First-principles data

| Crystal | Space group | Theory | Remark | V/N [Å3/atom] | experiment |
|---|---|---|---|---|---|
| ordered GaSe<sub>0.5</sub>S<sub>0.5</sub> | C2/m | r²SCAN+D3(BJ) | - | 23.1 | - |
| beta-tin nitride | - | PET-OMAD-S+D3(BJ) (machine-learned potential) | - | 16.3 | - |
| umangite (Cu<sub>3</sub>Se<sub>2</sub>) | - | PBEsol | - | 16.9 | volume = 17.56 Å³/atom (diffraction) |
| AlIn<sub>2</sub>Ga<sub>3</sub>Sb<sub>6</sub> | C222 | PBE | - | 26.0 | - |
| ScInGeSiO7 | P1 | SevenNet-l3i5 (machine-learned potential) | - | 12.6 | - |
| Sr3Ca4 | Cm | PET-OMAD-S (machine-learned potential) | - | 45.0 | - |
| Co<sub>3</sub>Ir | P6<sub>3</sub>/mmc | CHGNet 0.3.0 (machine-learned potential) | - | 11.6 | - |
| Cr<sub>3</sub>Fe | Fm-3m | PET-OMat-S (machine-learned potential) | not the ground state | 11.5 | - |
| AlNi | C2/m | MEAM (force field) | - | 12.4 | AlNi (Pm-3m): volume = 11.96 Å³/atom (diffraction) |
| Ti<sub>2</sub>Te<sub>2</sub>P | R-3m | PBE+D3(BJ) | - | 20.7 | - |
| TiNbSi<sub>2</sub> | Immm | PBE | - | 15.3 | - |
| In3Al2GaSb6 | C2 | PBEsol | - | 31.7 | - |